DFT results

LiGaSiO$_{4}$ (#12), at 12 GPa by DFT (PBEsol) → volume 8.8 Å³ per atom [experiment: LiGaSiO4 (R3) at ambient pressure: volume = 11.64 Å³/atom (diffraction)]
Hf$_{5}$NbC$_{3}$N$_{3}$ (#156), -0.5% biaxial strain in the (0001) plane by DFT (PBE) → volume 11.9 Å³ per atom
GaAl$_{2}$N$_{3}$ (#156) by CHGNet 0.3.0 (machine-learned potential) → volume 11.0 Å³ per atom
Pd$_{2}$GaSb (#31) by DFT (PBEsol) → volume 17.4 Å³ per atom
SrSeO$_{4}$ (#216) by DFT (PBEsol) → volume 17.3 Å³ per atom [experiment: SrSeO4 (P21/c): volume = 14.52 Å³/atom (diffraction)]
TiSi$_{2}$O$_{6}$ (#5), -0.8% uniaxial strain along [010] by rigid-ion Morse (force field) → volume 14.3 Å³ per atom
VW$_{3}$ (#65), +1% biaxial strain in the (001) plane by DFT (PBEsol) → volume 15.2 Å³ per atom
Nb$_{2}$GaC MAX phase by PET-OMat-S (machine-learned potential) → volume 14.8 Å³ per atom